Calculated properties

1. orthorhombic Pd3Co3Si2 (space group Pmmm): DFT-PBE (remark: doubtful: it includes the strain energy of another functional's geometry) formation enthalpy -0.21 eV/atom
2. monoclinic TaWS4 (space group P2/m): DFT (LDA) (remark: doubtful: it includes the strain energy of another functional's geometry) formation enthalpy -0.98 eV/atom
3. monoclinic ordered IrGe0.25Si0.75 (space group Pm): LAK (remark: doubtful: it includes the strain energy of another functional's geometry) formation enthalpy -0.60 eV/atom
4. tetragonal ordered Ta0.5Nb0.5Co3 (space group P4/mmm): DFT-PBE (remark: doubtful: it includes the strain energy of another functional's geometry) formation enthalpy -0.19 eV/atom
5. orthorhombic ordered AlP0.8As0.2 (space group Imm2): PET-OMat-S+D3(BJ) (machine-learned potential) formation enthalpy -0.54 eV/atom
6. MgNiB3O7 (space group Cmme): PBE+U formation enthalpy -2.42 eV/atom
7. hexagonal NbCrGe (space group P-62m): r²SCAN+rVV10 (remark: doubtful: it includes the strain energy of another functional's geometry) formation enthalpy -0.25 eV/atom
8. InGaSeTe (space group P-6m2): DFT (LDA) formation enthalpy -0.41 eV/atom
9. cubic Sr2CuWO6 (space group Fm-3m): DFT-r2SCAN formation enthalpy -2.50 eV/atom
10. cubic BaZrO3, initial space group R3m: DFT-PBE formation enthalpy -3.28 eV/atom; vs experimental value: formation enthalpy -1780 kJ/mol (298 K, Barin's thermochemical tables)
11. cubic AgIn2 (space group Fm-3m): DFT (LDA) formation enthalpy -0.07 eV/atom
12. monoclinic Ge2BiSbTe5 (space group Cm): DFT-PBEsol formation enthalpy -0.08 eV/atom
13. tetragonal FeCu2PtNi4 (space group P4mm): DFT-PBE formation enthalpy -0.04 eV/atom
14. orthorhombic In4O4TeSe (space group Cmmm): SevenNet-l3i5 (machine-learned potential) formation enthalpy -0.97 eV/atom
15. orthorhombic TiTaSi (space group Pnma): PW91 (remark: doubtful: it includes the strain energy of another functional's geometry) formation enthalpy -0.56 eV/atom
16. tetragonal TbNi9Si2 (space group I41/amd): DFT-PBE formation enthalpy -0.48 eV/atom
17. cubic Pb2TiMoO6 (space group Fm-3m): DFT-PBE formation enthalpy -1.93 eV/atom
18. BiVSe4 (space group P-6m2): MACE-MPA-0 (machine-learned potential) (remark: doubtful: it includes the strain energy of another functional's geometry) formation enthalpy -0.20 eV/atom
19. rhombohedral TiVCN (space group R3m): PET-OMat-S (machine-learned potential) formation enthalpy -1.05 eV/atom
20. monoclinic CoPt3Si4 (space group Pm): SevenNet-l3i5 (machine-learned potential) formation enthalpy -0.64 eV/atom
21. Zn4GeS6 (space group Cc): MACE-MPA-0 (machine-learned potential) formation enthalpy -0.60 eV/atom
22. Td-WTe2: MACE-MPA-0 (machine-learned potential) (remark: doubtful: it includes the strain energy of another functional's geometry) formation enthalpy -0.13 eV/atom; vs experimental value: formation enthalpy -38 kJ/mol (single crystal, 298.15 K, fluorine combustion calorimetry)
23. orthorhombic ordered KCl0.5I0.5 (space group Amm2): rev-vdW-DF2 formation enthalpy -1.85 eV/atom
24. hexagonal Zr3Si3N8 (space group P-6): DFT-PBE formation enthalpy -1.05 eV/atom
25. cubic Pr2ZnTiO6 (space group Fm-3m): DFT-r2SCAN (remark: doubtful: it includes the strain energy of another functional's geometry) formation enthalpy -3.05 eV/atom
26. cubic Ca2La (space group Fd-3m): MS2 formation enthalpy 0.30 eV/atom
27. monoclinic InSe: DFT (LDA) (remark: doubtful: it includes the strain energy of another functional's geometry) formation enthalpy -0.46 eV/atom; vs experimental value: InSe (R3m): formation enthalpy -118 kJ/mol (at 298 K)
28. orthorhombic SrSi2 (space group Pnma): DFT (LDA) (remark: doubtful: it includes the strain energy of another functional's geometry) formation enthalpy -0.37 eV/atom; vs experimental value: SrSi2 (I41/amd): formation enthalpy -120.9 kJ/mol (298 K, Knudsen effusion mass spectrometry and weight loss)
29. rhombohedral ordered CoSi0.25Ge0.75 (space group R3): DFT-PBEsol formation enthalpy -0.39 eV/atom
30. cubic PbGe (space group F-43m): DFT-PBE formation enthalpy 0.23 eV/atom
31. Heusler MnCo2Si (space group Fm-3m): PET-OMat-S (machine-learned potential) formation enthalpy -0.45 eV/atom; vs experimental value: formation enthalpy -169.6 kJ/mol (powder, 298 K, high-temperature direct synthesis calorimetry)
32. CaI2, 2D form: DFT-r2SCAN (remark: doubtful: it includes the strain energy of another functional's geometry) formation enthalpy -2.02 eV/atom